Simulation summary

| compound | space group | system | observed | theory | result |
|---|---|---|---|---|---|
| WScO4 | #8 | - | - | r2SCAN+U | calculated least direct gap 0.81 eV |
| Th5Si3N | #193 | compare: mixture | - | PBE against the same mixture | energy in PBE above the mixture of its competing phases 40 meV per atom |
| Sb2Te2Se | R3m | temperature: 300, doping: 20 | - | a relaxation time of 10 fs in r2SCAN with spin-orbit coupling | peak power factor with electrons at 300 K for 10 fs 1.5 μW/(cm K²); peak power factor with holes at 300 K for 10 fs 9.1 μW/(cm K²) |
| PtRb2Cl5 | #123 | - | - | r2SCAN+rVV10 | energy of formation -1.6 eV per atom |
| CoFeO(PO4) | C2/c | element: Co | - | PBEsol+U+V (U and V by linear response) | largest moment of an atom by PBEsol+U+V 3.89 μB |
| Rb2SbBrCl4 | #1 | - | - | r2SCAN+rVV10 | volume 32 Å³ per atom |
| NbFeO4 | #12 | - | - | DFT (PBE) | net moment 0.0 μB per atom |
| LaCuO(BO3) | P-6 | - | - | r2SCAN meta-GGA | volume 12 Å³ per atom |
| SnRhNaBr6 | #146 | - | - | vdW-DF-cx | energy of formation -0.8 eV per atom |
| MnNaRbI4 | #82 | - | - | r2SCAN+U | energy of formation -1.3 eV per atom |
| LiAsSe2 | #8 | - | LiAsSe2 (Cc): volume = 21.74 Å³/atom (100 K, diffraction) | DFT (PBEsol) | volume 21 Å³ per atom |
| TcFe2MnO6 | #146 | - | - | r2SCAN+U | largest atomic moment 4.19 μB; magnetisation 1.92 T |
| BrCl | #12 | - | - | HSE06 hybrid DFT | calculated least direct gap 1.30 eV |
| Cs3BO3 | #176 | - | - | DFT (PBE) | density 3.84 g/cm³; energy above competing phases 5 meV/atom; cohesive energy 4.38 eV/atom |
| Cu2Te3 | #71 | - | - | r2SCAN meta-GGA | density 6.33 g/cm³; energy above competing phases 132 meV/atom; cohesive energy 2.85 eV/atom; states at Fermi level 0.33 per eV per atom |
| CuOs3WTa5 | #160 | - | - | DFT (PBE) | density 17.64 g/cm³; energy above competing phases 72 meV/atom; cohesive energy 7.99 eV/atom; states at Fermi level 0.57 per eV per atom |
| InCo2U2 | #127 | - | - | r2SCAN meta-GGA | net moment 0.6 μB per atom |
| Li5Ni8Al5O18 | Cm | - | - | r2SCAN+U | energy of formation -2.2 eV per atom |
| KCoFe3O7 | P3 | - | - | r2SCAN+U fit to orders | mean-field Néel temperature by the fit to orders 1758 K |
| Cr3CsTeO8 | #12 | - | - | r2SCAN+U | volume 17 Å³ per atom |
| BeNa2Si3 | #51 | - | - | a learned potential, harmonic, on a structure that the potential relaxed and DFT didn't | lowest optical phonon at Γ (negative if imaginary) by a learned potential 74 cm⁻¹; highest phonon at Γ without the LO shift by a learned potential 700 cm⁻¹; lowest phonon among the waves that double the cell (negative if imaginary) by a learned potential 45 cm⁻¹; most imaginary phonon (negative, or 0 if there is none) by a learned potential 0 cm⁻¹; top of the phonon spectrum by a learned potential 700 cm⁻¹; mean phonon frequency by a learned potential 259 cm⁻¹ |
| BiLuSe3 | #11 | - | - | HSE06 hybrid DFT | calculated band gap 1.9 eV |
| KSe | #189 | - | - | HSE06 hybrid DFT | calculated least direct gap 2.22 eV |
| RbKCoO3 | P21/m | - | - | r2SCAN+U | largest atomic moment 2.85 μB; magnetisation 0.00 T; lead of parallel spins over the best other order -320 meV per magnetic atom |
| Ge | #193 | - | - | DFT (PBE) | energy of formation 0.2 eV per atom |
| SnTi3B4 | #47 | - | - | r2SCAN meta-GGA | density 5.45 g/cm³; energy above competing phases 186 meV/atom; cohesive energy 6.00 eV/atom; states at Fermi level 0.30 per eV per atom |
| CuZrSi | #62 | - | - | r2SCAN meta-GGA | volume 15 Å³ per atom |
| CsBa7Ge3Bi | #6 | - | - | r2SCAN+rVV10 | bulk modulus 22 GPa |
| SrAs2O6 | #162 | - | - | r2SCAN meta-GGA | volume 12 Å³ per atom |
| AlV2Nb | #225 | - | - | r2SCAN meta-GGA | volume 15 Å³ per atom |
| Pb3BaF8 | #6 | - | - | PBE0 | net moment 0.0 μB per atom |
| TiSrNa2O4 | #82 | - | - | r2SCANh | energy of formation -2.7 eV per atom |